Simulation summary

formula	symmetry	case	functional	result	measured
zinc-blende BP	F-43m	(110) surface, 11.2 Å film	PBE	computed E_g^dir 1.106 eV	BP (F-43m): smallest direct gap 4.25 eV (film, photo- and electroreflectance)
trigonal SrBaPbF6	P3m1	-	PBEsol	formation enthalpy -3.4 eV per atom	-
cubic Na4Br3Cl	Pm-3m	-	PBE	orientationally averaged electronic relative permittivity ε_r,∞ 2.744; n_avg (long-wavelength limit, mean over directions) 1.657; linear birefringence (e-ray index minus o-ray index) 0.000	-
triclinic ZrGe2Si3O12	P1	-	r2SCAN	ω_max(Γ) of the simulation cell 1124 cm⁻¹	-